First-principles data

When LiAlSiS4 in Pc is calculated with HSE06 hybrid DFT, the theoretical smallest direct band-gap energy E$_{g}$,dir is 4.66 eV.
When CdGa4Sb4Se in R3m is calculated with HSE06+D3, the theoretical smallest direct band-gap energy E$_{g}$,dir is 0.95 eV, the crystal density is 5.74 g/cm³ and the E$_{compound}$ − E$_{competing}$ phases is 8 meV per atom.
When AsFeHfLi in F$\bar{4}$3m is calculated with HSE06 hybrid DFT, the theoretical smallest direct band-gap energy E$_{g}$,dir is 2.56 eV.
We ran r²SCAN+rVV10 on LiGaS2 in I-42d and found that its theoretical smallest direct band-gap energy E$_{g}$,dir is 3.60 eV. In experiments on LiGaS2 (orthorhombic Pna21), the band gap is 4.15 eV (single crystal, optical absorption).
When BeGe$_{2}$N$_{4}$Zn in I$\bar{4}$ is calculated with HSE06 hybrid DFT, the theoretical smallest direct band-gap energy E$_{g}$,dir is 3.83 eV.
When Hg$_{3}$O$_{7}$S$_{2}$ in C2/c is calculated with HSE06 hybrid DFT, the theoretical smallest direct band-gap energy E$_{g}$,dir is 3.00 eV and the theoretical fundamental gap including spin–orbit effects is 3.04 eV.
When Ba$_{3}$NNb$_{5}$O$_{14}$ in P2 is calculated with r²SCANh, the theoretical smallest direct band-gap energy E$_{g}$,dir is 2.27 eV, the theoretical fundamental gap including spin–orbit effects is 2.25 eV, the crystal density is 5.72 g/cm³ and the E$_{compound}$ − E$_{competing}$ phases is 34 meV per atom.
We ran HSE06 hybrid DFT on CGaGeN in P3m1 and found that its theoretical smallest direct band-gap energy E$_{g}$,dir is 3.06 eV and its theoretical fundamental gap including spin–orbit effects is 3.04 eV.
We ran HSE06 hybrid DFT on CsRbSiSnTe$_{4}$ in P2$_{1}$/c and found that its theoretical smallest direct band-gap energy E$_{g}$,dir is 1.96 eV.
We ran r²SCAN+U on C$_{2}$MnO$_{6}$Sr in P6$_{3}$/m and found that its theoretical smallest direct band-gap energy E$_{g}$,dir is 4.25 eV.
When La$_{2}$S$_{2}$Se$_{2}$Sr in I2$_{1}$2$_{1}$2$_{1}$ is calculated with HSE06 hybrid DFT, the theoretical smallest direct band-gap energy E$_{g}$,dir is 2.82 eV, the crystal density is 5.42 g/cm³ and the E$_{compound}$ − E$_{competing}$ phases is 25 meV per atom.
We ran HSE06 hybrid DFT on CuLi$_{2}$S$_{2}$Se$_{2}$V in Pmm2 and found that its theoretical smallest direct band-gap energy E$_{g}$,dir is 2.43 eV.
We ran HSE06 hybrid DFT on ordered In$_{0.2}$Al$_{0.8}$P in I$\bar{4}$ and found that its theoretical smallest direct band-gap energy E$_{g}$,dir is 2.77 eV.
When HgS$_{2}$ in C2/c is calculated with HSE06 hybrid DFT, the theoretical smallest direct band-gap energy E$_{g}$,dir is 2.09 eV.
We ran HSE06 hybrid DFT on InBr3 in R-3m and found that its theoretical smallest direct band-gap energy E$_{g}$,dir is 3.98 eV.
When ZnBe3Se4 in P-43m is calculated with HSE06 hybrid DFT, the theoretical smallest direct band-gap energy E$_{g}$,dir is 3.56 eV and the theoretical fundamental gap including spin–orbit effects is 3.41 eV.
When CdO2 in Pnnm is calculated with HSE06 hybrid DFT, the theoretical smallest direct band-gap energy E$_{g}$,dir is 2.85 eV.
We ran HSE06 hybrid DFT on AgB$_{2}$LaNa$_{2}$O$_{6}$ in P2$_{1}$/c and found that its theoretical smallest direct band-gap energy E$_{g}$,dir is 4.66 eV and its E$_{compound}$ − E$_{competing}$ phases is 15 meV per atom.
We ran HSE06+D3 on nitrosonium tetrafluoroborate ((NO)(BF$_{4}$)) in P2$_{1}$2$_{1}$2$_{1}$ and found that its theoretical smallest direct band-gap energy E$_{g}$,dir is 4.95 eV, its crystal density is 2.27 g/cm³ and its E$_{compound}$ − E$_{competing}$ phases is -74 meV per atom. In the lab, (NO)(BF4) (orthorhombic, Pnma) shows a density of 2.185 g/cm³.
When zinc thioaluminate (ZnAl$_{2}$S$_{4}$) in I$\bar{4}$ is calculated with HSE06 hybrid DFT, the theoretical smallest direct band-gap energy E$_{g}$,dir is 4.36 eV, the crystal density is 2.79 g/cm³ and the E$_{compound}$ − E$_{competing}$ phases is 13 meV per atom. Experiment gives ZnAl2S4 (wurtzite, P63mc) a density of 2.727 g/cm³ (calculated from lattice parameters).
We ran r2SCAN meta-GGA on Ge$_{4}$Ru$_{3}$Sb$_{3}$ in Im$\bar{3}$m and found that its theoretical smallest direct band-gap energy E$_{g}$,dir is 0.13 eV.
When BiHf$_{2}$O$_{7}$Y in Cc is calculated with HSE06 hybrid DFT, the theoretical smallest direct band-gap energy E$_{g}$,dir is 5.08 eV.
We ran HSE06 hybrid DFT on RbKSnSi3As6 in C2/c and found that its theoretical smallest direct band-gap energy E$_{g}$,dir is 1.38 eV.
When layered perovskite BaIn$_{2}$La$_{2}$O$_{7}$ is calculated with HSE06 hybrid DFT, the theoretical smallest direct band-gap energy E$_{g}$,dir is 4.10 eV, the theoretical fundamental gap including spin–orbit effects is 4.10 eV, the crystal density is 6.89 g/cm³ and the E$_{compound}$ − E$_{competing}$ phases is -1 meV per atom.